CdSn<sub>3</sub>Se<sub>4</sub> in P4/mmm, no. 123 by AM05 → ΔH<sub>f</sub> -0.43 eV/atom
ZnCd<sub>2</sub>Hg<sub>3</sub>Te<sub>6</sub> in P3m1, no. 156 by PBEsol (remark: without LO-TO splitting) → highest phonon wavenumber at q = 0 (without LO–TO splitting) 176 cm⁻¹
SnSb<sub>2</sub>Te<sub>4</sub> in R-3m, no. 166, +2.4% equibiaxial strain in (0001) by BEEF-vdW → V/N 35.4 Å3/atom; vs experimental value: unstrained SnSb2Te4 (R-3m): volume = 31.94 Å³/atom (diffraction)
Al4P3As in P-4m2, -0.8% uniaxial strain along [100] by revTPSS → E<sub>strain</sub> 0.525 meV/atom, uniaxial normal stress (compression negative) -0.981 GPa
HfRh<sub>2</sub>Zn in Pmmm, no. 47 by HSE06 → V/N 15.3 Å3/atom
Al<sub>2</sub>LaZn<sub>3</sub> in P6/mmm, no. 191 by r²SCAN-L → ΔH<sub>f</sub> -0.29 eV/atom
KRbCdFCl<sub>3</sub> in Imm2, no. 44 by r²SCAN → electron band mass 0.48 m₀
Zr3Ti3Ge2As in P-62m, -1% biaxial strain in the (0001) plane by r²SCAN → length of lattice vector a 6.971 angstrom, unit-cell parameter c 3.805 angstrom, mass density 6.611 g/cc, average nearest-neighbour interatomic distance 2.677 angstrom, distance from germanium to the closest atom in its first coordination shell 2.681 angstrom, longest center-to-vertex distance in the Ge coordination polyhedron 2.846 angstrom
MgCd<sub>2</sub>HgTe<sub>4</sub> in I-42m, no. 121 by LDA → V/N 32.8 Å3/atom
LaGd2In in P4/mmm by PBEsol (remark: not the ground state) → frequency of the lowest Γ-point optical mode (negative values denote imaginary frequencies) 70.49 cm⁻¹
chalcopyrite CuBS<sub>2</sub>, -1% strain applied along the [110] axis by r²SCAN → V/N 14.0 Å3/atom
RhGe2 in Fm-3m, on the lattice of RhSn2 by r²SCAN → density of states within about 0.2 eV of the Fermi energy 0.490 states/eV per atom, average v<sub>F</sub> 6.843 10⁵ m/s